First-principles data

Crystal, Symmetry, Case, Theory, Remark, Result, measured
Sn2SbAsSTe4, C2/m, -, PBEsol0, -, theoretical band gap Eg 0.5 eV, -
Ga5N2P3, Imm2, "(100) surface, 3.6 Å film", DFT (PBEsol), -, IP 5.8 eV, -
Mg3Zn5Se4Te4, Pm, "neutral Te vacancy (site 1 of 4), 32-atom cell", GW (G0W0@PBEsol), -, theoretical largest energy gap near the Fermi level 1.917 eV; theoretical HOMO-LUMO energy gap ΔEHL 1.917 eV, -
γ-ZrH, -, "Hf dopant on a Zr site (HfZr), 12.5% Hf", DFT (r2SCAN), -, "near-Fermi-level density of states (DOS, window half-width ≈ 0.4 eV) 0.484 states/eV per atom", -
(001)-oriented Pb2RuBiO6 surface, No. 14, 8.3 Å film, DFT (PBEsol), not the ground state, surface energy γ 0.5 J m⁻², -
Pd8Ni3Pt, No. 1, -, DFT (r2SCAN), -, theoretical band gap Eg 0.0 eV, -
Au2Ag, No. 139, -, DFT (PBEsol), -, theoretical band gap Eg 0.0 eV, -
Ti4CuAl3, No. 156, "Ga dopant on an Al site (GaAl) (next to 9 Al and 3 Cu), 1 in 12", MACE-MPA-0 (machine-learned potential), -, energy of substitution 0.0 eV, -
Pt5S5Se4Te, No. 156, "neutral S on the Pt site (SPt) (site 1 of 5), 45-atom cell", rev-vdW-DF2, -, "near-Fermi-level density of states (DOS, window half-width ≈ 0.4 eV) 0.244 states/eV per atom", -
Sc2InAlN4, P4/mmm, "(110) surface, 11.1 Å film", HSE12, -, IP 4.6 eV, -
Ag2ZnGeS4, Pmn21, "Hg substituting for Zn, 1 in 4", DFT (r2SCAN), -, lattice parameter along the a axis 7.525 Å; length of lattice vector b 7.099 Å; lattice constant c 6.545 Å; average distance from the dopant site to its 4 nearest neighbors 2.564 Å; relative change in volume per atom 1.812 %, -
Ti3In, No. 123, -, r²SCAN+rVV10+SOC, -, V/N 18 Å^3/atom, -
La2CuZn4Al3, P-4m2, "Cd substituting for Al (4-fold site), 16.7% Cd", optB86b-vdW, -, "near-Fermi-level density of states (DOS, window half-width ≈ 0.4 eV) 0.527 states/eV per atom", -
BaIrO3, No. 186, -, BEEF-vdW, -, formation enthalpy -1.7 eV/atom, -
(100)-oriented Au2InSn surface, No. 59, 8.5 Å film, DFT (PBEsol), -, "near-Fermi-level density of states (DOS, window half-width ≈ 0.2 eV) 0.458 states/eV per atom", -
(001)-oriented HfW2TiO8 surface, No. 71, 10.3 Å film, DFT (r2SCAN), -, electron work function 4.9 eV, -
Ti2AlC MAX phase, No. 194, "Bi dopant on a Ti site (BiTi), 1 in 16", PET-OMAD-S (machine-learned potential), -, energy of substitution 4.9 eV, -
TiVC, I-4m2, "neutral C vacancy (next to 2 Ti and 4 V), 30-atom cell", DFT (r2SCAN), -, average outward movement of the atoms coordinating the defect site -0.002 Å; max. displacement of host atoms 0.213 Å, -
Nb3Al2C, No. 213, "O dopant on a C site (OC), 1 in 4", optB88-vdW, doubtful: it includes the strain energy of another functional's geometry, energy of substitution -2.9 eV, -
IrGe, No. 62, -, DFT (PBEsol), -, V/N 15 Å^3/atom, volume = 15.37 Å³/atom (diffraction)
ZrMo3S8, P-6m2, -, DFT (r2SCAN), -, "near-Fermi-level density of states (DOS, window half-width ≈ 0.4 eV) 0.133 states/eV per atom", -
ordered W0.5Mo0.5S2, No. 35, "freestanding sheet, 1 layer", HSE06+D3(BJ), -, theoretical band gap Eg 2.2 eV, "W0.5Mo0.5S2 (alloy, P63/mmc): band gap = 2.2 eV (1 layer, 300 K, scanning tunnelling spectroscopy)"
Au2Ag3, No. 166, -, SCAN+rVV10, doubtful: it includes the strain energy of another functional's geometry, formation enthalpy 0.0 eV/atom, -
(10-10)-oriented GaAl2As3 surface, No. 186, 10.4 Å film, DFT (PBEsol), -, IP 5.2 eV, -